r2SCAN predicts that the (201) surface of NaCoTiO4 (Pmmn) (no spin) has an E_surf of 1.06 J/m2.
PBEsol predicts that a (0001) slab of In2Hf3C2 (P-3m1) has an E_vac − E_F of 4.19 eV.
r2SCAN+U predicts that Co2As2O5 (C2) has a maximum on-site magnetic moment of 2.48 μ_B, a spontaneous magnetization of 0.00 T and a ferromagnetic stabilization energy relative to the lowest competing magnetic order of -47 meV per magnetic atom.
r2SCAN+U predicts that W3Y2O12 (C2/c) has a bulk elastic modulus of 80 GPa.
r2SCAN predicts that a (001) slab of RuTiCuO6 (Pna21) (remark: may be polar) has an E_surf of 0.78 J/m2.
r2SCAN+U gives WZnO4 (Cmcm) a V/N of 13.2 A^3/atom. Experimentally, WZnO4 (P2/c) has a volume of 11.03 Å³/atom (diffraction).
r2SCAN, averaged at 300 K, over all directions gives GaCl3 (P21/c) a ⟨m_h*⟩ of 4.77 m_0.
r2SCAN gives a (113) slab of Ni3LaGe3 (C2/m) (remark: on (113), O next to La, H to Ge and La) a dissociation barrier of adsorbed H2O (r2SCAN) of 0.53 eV, a TS energy for H2O bond scission calculated with the r2SCAN meta-GGA of -0.3 eV and a r2SCAN dissociative adsorption energy of H2O (adjacent fragments) of -0.78 eV.
the study of adsorption in HSE06 (starting from r2SCAN+rVV10's structures) gives a (101) slab of Al2Ag2Te3Se (C2) (remark: at this coverage) a H adsorption energy (HSE06) of 0.28 eV.
r2SCAN gives Al5Re2Li (P4/mmm) an enthalpy of formation of -0.18 eV/atom.
r2SCAN gives Al15RuCo15B (Pc) an enthalpy of formation of -0.48 eV/atom.
r2SCAN gives a (100) slab of sulvanite-type TaCu3Se4 (remark: may be polar) an E_surf of 0.64 J/m2.
r2SCAN+U+rVV10 gives BiCu2O3 (P21/m) a calculated VBM–CBM gap of 1.29 eV.
r2SCAN gives a (2-1-14) slab of Ta8C6N3 (P-31m) an E_vac − E_F of 3.53 eV.
r2SCAN predicts that a (11-20) slab of AlInO3 (P63mc) has an E_surf of 1.47 J/m2.
HSE06 predicts that Zr5Ge3O16 (I-4) has a calculated min. direct gap of 5.78 eV.
r2SCAN gives a (111) slab of SnIn3Pd2 (Pn-3m) an E_surf of 0.81 J/m2.
r2SCAN gives VNb5C3 (P31m) a density ρ of 7.48 g/cm³, a cohesive energy (E_coh) of 7.17 eV/atom and an electronic density of states at the Fermi level N(E_F) of 0.303 per eV per atom.
r2SCAN+rVV10 gives OsRe2GeAs6 (I4/mmm) an enthalpy of formation of -0.05 eV/atom.
r2SCAN gives a (100) slab of InLa2RbO5 (Pnma) a VBM depth below vacuum of 4.83 eV.
r2SCAN predicts that MoO3 (P213) has a density ρ of 4.66 g/cm³, an energy relative to competing phases of 70 meV per atom and a cohesive energy (E_coh) of 5.54 eV/atom. When MoO3 (orthorhombic, Pnma) is measured, the density is 4.69 g/cm³. When MoO3 (rhombic, Pnma) is measured, the cohesive energy is 5.5367 eV per atom (0 K).
r2SCAN gives a (11-20) slab of La15TlO24 (R-3) an E_surf of 0.82 J/m2.
r2SCAN gives ReMo11Al8N24 (Amm2) a shear modulus of 200 GPa and a Young's modulus (Y) of 488 GPa.
r2SCAN+rVV10 predicts that interstitial Ag in Li8PbCd4Sn3Te16 (Pm) has a Δμ_tot of the cell upon incorporation of a single Ag atom of 0.00 μ_B.
HSE06 predicts that Sn3O4 (Pbcn) has a calculated VBM–CBM gap of 2.37 eV. As measured, Sn3O4 (phase not stated) has an optical gap of 2.73 eV (microwave-hydrothermal flower-like microspheres).
HSE06 gives La5Sc3O12 (P-1) a magnetic moment of 0.00 Bohr magnetons per atom.
r2SCAN gives AlRe3Hf2 (P63/mmc) a magnetic moment of 0.00 Bohr magnetons per atom.
r2SCAN predicts that W2CsO6 (R3m) (non-spin-polarized) has an enthalpy of formation of -2.34 eV/atom.
r2SCAN+rVV10 predicts that W13Ta3Rb3S32 (P-6) has a density ρ of 5.71 g/cm³, an energy relative to competing phases of 8 meV per atom and a cohesive energy (E_coh) of 5.66 eV/atom.
r2SCAN+rVV10 predicts that the (001) surface of MnInO4F2 (Cmme) (remark: the crystal distorts in a learned potential) has a VBM depth below vacuum (semi-local functional) of 9.02 eV and a semilocal electron affinity χ = E_vac − E_C of 6.85 eV.
r2SCAN predicts that the (101) surface of AlIrTa2O8 (P2) (remark: may be polar) has an E_surf of 1.73 J/m2.
r2SCAN gives Ga9Cu2Ir4 (R3) a V/N of 15.6 A^3/atom.